Computed values

Formula; Space group; Method; E_f [eV per atom]; expt.
WMo2S14; C2; HSE06+D3; -0.46; -
Hf5MnSb3; P6_3/mcm; DFT-r2SCAN; -0.42; -
RhGe; Pm-3m; DFT-r2SCAN; -0.25; RhGe (Pnma): formation enthalpy -113.8 kJ/mol, or -0.5897 eV/atom (direct synthesis calorimetry)
Pt4AlTe4Br3; P-3m1; r²SCAN+rVV10; -0.58; -
LiGdMg10Se12; P3m1; DFT-r2SCAN; -1.36; -
Co2BeSi; Fm-3m; DFT-r2SCAN; -0.49; -
RhAuZn; Pmma; DFT-r2SCAN; -0.22; -
Na2Li9CuV12O36; C2; DFT-r2SCAN; -2.48; -
Hf2TaC2N; P63/mmc; DFT-r2SCAN; -1.31; -
Ti4C3As; P63/mmc; DFT-r2SCAN; -1.00; -
Ni4B3; Pnma; DFT-r2SCAN; -0.28; formation enthalpy -179.1 kJ/mol (orthorhombic, 298 K)
α-GaGeTe; -; r²SCAN+D4; -0.28; -